When C20H16 (space group P-1) (at 4.5 GPa) is calculated with rVV10 (remark: doubtful: the cell isn't fully relaxed), the electron effective mass is 3.13 m_0.
We ran PBEsol on Ti2RuNi2Ga5 (space group P4/mmm) (remark: without LO-TO splitting) and found that its highest phonon wavenumber at q = 0 (without LO–TO splitting) is 252 1/cm.
When copper(I) cyanide (CuCN) (space group P6mm) (using the AuCN cell parameters) is calculated with DD-RSH-CAM, the strong-absorption onset (α = 10 μm⁻¹) is 5.108 eV, the reflectance (589 nm) is 8.924 %, the refractive index at a wavelength of 589 nm is 1.852, the k (589 nm) is 0.000, the refractive index at a wavelength of 193 nm is 2.094 and the k (193 nm) is 1.089. Experimentally, unstrained CuCN (orthorhombic, C2221) has a refractive index of 2.07 (at 589 nm, greatest principal value).
When AlB2-type plutonium diboride is calculated with PBEsol+SOC (remark: not the ground state), the net spin moment is 1.0 Bohr magnetons per atom.
When Si5Ge4Sn (space group Imm2) (at 2 gigapascals) is calculated with GFN1-xTB (tight binding), the average volume per atom is 23 Å3/atom.
We ran PBEsol on pyrite-type SiN2 (biaxially strained by -2.4% in the (001) plane) and found that its directionally averaged hole effective mass (harmonic mean) is 0.711 m_0, its E(ε) − E(0) is 24.08 meV atom⁻¹ and its ⟨σ∥⟩ (tension positive) is -22.97 GPa.
When a sheet of Hf3TiS8 is calculated with HSE06, the cell parameter a is 3.597 Å, the lattice constant b is 12.44 Å, the mean nearest-neighbour distance is 2.493 Å, the out-of-plane distance between the outermost atoms is 2.936 Å, the distance from sulfur to the closest atom in its first coordination shell is 2.424 Å and the longest S–X distance (X = first-shell neighbor) is 2.558 Å.
When Y5NiSe4 (space group I4/m) is calculated with HISS, the DOS within ~0.2 eV of EF is 0.534 states/eV per atom.
We ran HSE06 on Sr2ZnO3 (space group P-3m1) and found that its E_f is -2.2 eV per atom.
When SrCaN4 (space group C2) is calculated with AM05 (remark: doubtful: it includes the strain energy of another functional's geometry), the E_f is -0.5 eV per atom.
We ran r²SCAN on YAuCu4 (space group F-43m) and found that its lowest Γ-point phonon frequency excluding acoustic modes (imaginary reported as negative) is 89.57 1/cm.
When MnCo4Ga3 (space group Pmmm) (+0.8% biaxial strain in the (100) plane) is calculated with PBEsol, the DOS within ~0.2 eV of EF is 0.549 states/eV per atom, the spin polarization ratio near the Fermi energy is 45.27 %, the maximum local spin moment is 2.820 μB, the E(ε) − E(0) is 0.890 meV atom⁻¹ and the ⟨σ∥⟩ (tension positive) is 1.552 GPa.
When PbGe3 (space group I-42d) is calculated with PET-OMat-S (machine-learned potential), the shear modulus (VRH average) is 26.34 GPa, the Young's modulus E in the Hill approximation is 66.50 GPa, the elastic stiffness constant C11 is 70.75 GPa, the elastic stiffness constant C12 is 34.14 GPa, the elastic stiffness constant C13 is 34.99 GPa and the elastic stiffness constant C33 is 69.87 GPa.
When MnAl2 (space group P4/mmm) is calculated with optPBE-vdW, the longitudinal wave speed cL in a polycrystal is 7.183 km/s, the S-wave velocity of the polycrystalline material is 4.357 km/s and the Debye temperature from elastic wave velocities is 567.4 K.
When Pt4AgPdPb2 (space group I4/mmm) is calculated with OFR2, the DOS within ~0.2 eV of EF is 0.473 states/eV per atom.
When CaZn2O3 (space group I-4m2) is calculated with PBEsol, the compression modulus is 117 GPa.
We ran r2SCAN+rVV10 on KAsN2 (space group Fd-3m) and found that its average volume per atom is 16 Å3/atom.
We ran r2SCAN+D3(BJ) on CH4N2Se (space group P21212) (at 1 GPa) and found that its electron effective mass is 1.17 m_0.
We ran r²SCAN on Fe3Se (space group Cmcm) and found that its net spin moment is 2.2 Bohr magnetons per atom.
We ran HSE06 on Ti5Cu6Al (space group Immm) (+1.6% (010) biaxial strain, out-of-plane dimension fixed) and found that its net spin moment is 0.4 Bohr magnetons per atom.
We ran r²SCAN on TiPtRu2 (space group P2_1/m) and found that its E_f is -0.5 eV per atom.
When CsCdCoH6 (space group P312) (at 12 gigapascals) is calculated with MN12-L, the directionally averaged hole effective mass (harmonic mean) is 1.557 m_0.
When Ti3Au2In (space group P4/mmm) (at 16 gigapascals) is calculated with LDA, the DOS within ~0.2 eV of EF is 1.068 states/eV per atom.
We ran rVV10 on C6H8N2O2 (space group P2_1/c) and found that its average volume per atom is 8 Å3/atom. In experiments on it, the volume is 8.64 Å³/atom (173 K, diffraction).
When Mn3NP (space group Cmcm) is calculated with HSE06, the computed electronic band gap is 0.0 eV.
We ran WC on AgCuAl2S4 (space group I-42m) (biaxially strained by +1.5% in the (001) plane) and found that its directionally averaged hole effective mass (harmonic mean) is 0.577 m_0.
We ran PET-OMat-S (machine-learned potential) on ZrTa2Mo2C5 (space group C2/m) and found that its average volume per atom is 11 Å3/atom.
When Rb2TlBr3 (space group Immm) (using the K2TlBr3 cell parameters) is calculated with RS-DDH, the computed electronic band gap is 5.4 eV.
We ran r2SCAN+D3(BJ) on Ga2PAs (space group P4/mmm) (using the In2PAs cell parameters) and found that its computed electronic band gap is 0.0 eV. In experiments on unstrained Ga2PAs (alloy, F-43m), the band gap is 2.0 eV (300 K).
When Sn2ZrS4Te2 (space group P-3m1) is calculated with LDA (remark: doubtful: it includes the strain energy of another functional's geometry), the E_f is -0.7 eV per atom.
When TaCo4Cu (space group F-43m) (biaxially strained by +3% in the (001) plane) is calculated with PET-OMat-S (machine-learned potential), the average volume per atom is 12 Å3/atom.
We ran PBEsol on Co2IrAl4 (space group R-3m) and found that its E_f is -0.6 eV per atom.